Calculated properties

compound	space group	case	theory	remark	result	measured
SnCuSb₂	R3m, No. 160	-	PET-OMat-S (machine-learned potential)	-	lowest optical phonon at the zone centre (negative if imaginary) 33.79 cm⁻¹	-
GaB₃N₂P₂	P3m1, No. 156	-	GGA-PBE	-	mean electron mass 0.35 electron masses	-
SnGe₇Si₂	R3m, No. 160	biaxial ε_∥ = +2%, (0001) plane	optB88-vdW	doubtful	density of states within about 0.2 eV of the Fermi level 0.038 states/eV per atom	-
Cr₂NdLiO₆	Pmc2₁, No. 26	-	PBE+U	-	lattice constant a 7.546 Å; lattice constant b 5.282 Å; lattice constant c 5.445 Å	-
SnSi₃O₈	Fmm2, No. 42	-	MACE-MPA-0 (machine-learned potential)	without LO-TO splitting	top optical phonon 1154 cm⁻¹	-
Ba2YNbO6	Fm-3m	-1.5% biaxial strain in the (110) plane	GGA-PBE	-	lowest optical phonon at the zone centre (negative if imaginary) -104.6 cm⁻¹; mean electronic relative permittivity 4.806; long-wavelength refractive index (mean over directions) 2.192	-
Li5ZrNAs2	P4/mmm	-	DFT-LDA	-	energy of formation -0.87 eV per atom	-
AlRuLa₂O₆	P4/mmm, No. 123	-	AM05	-	density of states within about 0.2 eV of the Fermi level 0.280 states/eV per atom	-
GaAlS₃	R3c, No. 161	-	PET-OMat-S (machine-learned potential)	-	lowest optical phonon at the zone centre (negative if imaginary) 99.56 cm⁻¹	-
Sn₅CdO₆	Pmm2, No. 25	-4.5% biaxial strain in (001), no Poisson relaxation	PBE+D3(BJ)	-	density of states within about 0.4 eV of the Fermi level 0.132 states/eV per atom; energy relative to the unstrained cell 41.88 meV/atom; mean in-plane stress, positive in tension -9.822 GPa	-
AlLiS₂	P3m1, No. 156	biaxial ε_∥ = -3%, (0001) plane	PET-OMat-S (machine-learned potential)	-	lowest optical phonon at the zone centre (negative if imaginary) 20.70 cm⁻¹	-
SnHfSr₂O₆	P4/m, No. 83	-	GGA-PBEsol	-	lowest optical phonon at the zone centre (negative if imaginary) 54.98 cm⁻¹; mean electronic relative permittivity 4.301; long-wavelength refractive index (mean over directions) 2.074; birefringence (extraordinary less ordinary index) 0.008	-
NbMg₁₄Na	P6̄m2, No. 187	+3% biaxial strain in (112̄0), no Poisson relaxation	r²SCAN	-	density of states within about 0.4 eV of the Fermi level 0.525 states/eV per atom	-
La2BiAlO6	I4/m	-	GGA-PBEsol	-	energy of formation -2.73 eV per atom	-
GeSi₂O₆	C222, No. 21	biaxial ε_∥ = +1.2%, (100) plane	HSE06@PBE	-	calculated band gap 6.55 eV	-
periclase (MgO)	-	-	GGA-PBE	-	shear modulus (Hill average) 117.2 GPa; Young's modulus (Hill average) 278.6 GPa; elastic constant C11 267.3 GPa; elastic constant C12 89.95 GPa; elastic constant C44 141.3 GPa	shear modulus = 130.8 GPa, Young's modulus = 332 GPa (polycrystal), C11 = 297.9 GPa (rock salt, single crystal, 300 K, Brillouin light scattering with XRD), C12 = 93 GPa (periclase, single crystal, 298 K, adiabatic), C44 = 151.4 GPa (NaCl type, single crystal)
Fe₆Nb₇	R3̄m, No. 166	-	PET-OMat-S (machine-learned potential)	-	shear modulus (Hill average) 55.25 GPa; Young's modulus (Hill average) 148.2 GPa; elastic constant C11 255.2 GPa; elastic constant C12 133.2 GPa; elastic constant C13 113.9 GPa; elastic constant C33 191.5 GPa	-
Bi₂PbTe₄	-	2D sheet	GGA-PBE	-	mean in-plane Young's modulus of the sheet 68.88 N/m	-
Zn₂SeTe	Pmc2₁, No. 26	-	Stillinger-Weber (force field)	-	energy relative to the P3m1 order -13.39 meV/atom	-
Al₃NiRhRu	P4mm, No. 99	-	PET-OMat-S (machine-learned potential)	without LO-TO splitting	top optical phonon 373 cm⁻¹	-
AlZr₄N₃	P6₃/mmc, No. 194	P = 2.5 GPa	GGA-PBEsol	-	volume 13.8 Å³ per atom	-
CaCu5-type Cu₅La	-	-	PET-OMAD-S (machine-learned potential)	-	energy of formation -0.06 eV per atom	formation enthalpy = -75.7 kJ/mol (298 K)
Al₂GaIn₃N₆	Cm, No. 8	-2% [100] uniaxial strain	HSE06@PBE	-	calculated smallest direct gap 1.780 eV	-
AlGaN₂	P3m1, No. 156	biaxial ε_∥ = +3%, (0001) plane	HSE06@PBE	-	calculated band gap 3.41 eV	-
Ge4Se3Te	Pm	-	DFT-LDA	doubtful: it relaxed to a cell whose proportions differ from the given one's by over 8%	calculated smallest direct gap 0.382 eV	-
ZrN	P6₃/mmc, No. 194	-	DFT-LDA	without LO-TO splitting	top optical phonon 474 cm⁻¹	-
HfTiIr2Si4	Pm	at 3 GPa	RPBE	-	density of states within about 0.2 eV of the Fermi level 0.533 states/eV per atom	-
SnGeCO	P3m1	-	HSE	-	calculated band gap 0.00 eV	-
α-AlF3	R-3c	-	HSE06@PBE	-	calculated band gap 10.28 eV	band gap = 11.0 eV (approximate value)
HgS	P6₃mc, No. 186	P = 12 GPa	GGA-PBEsol	-	volume 22.2 Å³ per atom	HgS (F-43m) at ambient pressure: volume = 25.05 Å³/atom (diffraction)
In₄NPSb₂	R3m, No. 160	P = 1 GPa	GGA-PBEsol	-	density of states within about 0.2 eV of the Fermi level 0.180 states/eV per atom	-
α-quartz SiO2	P3221	-	GGA-PBEsol	-	shear modulus (Hill average) 39.53 GPa; Young's modulus (Hill average) 82.15 GPa; energy relative to the Ima2 structure -2.81 meV/atom; Poisson's ratio (Hill average) 0.039; longitudinal speed of sound in a polycrystal 5.653 km/s	shear modulus = 44.3 GPa (295 K, Voigt-Reuss-Hill average of measured elastic constants), Young's modulus = 76 GPa (quartz, single crystal, whisker, along whisker axis), Poisson's ratio = 0.08 (α-quartz, isotropic average), longitudinal speed of sound = 5900 m/s, or 5.9 km/s (quartz)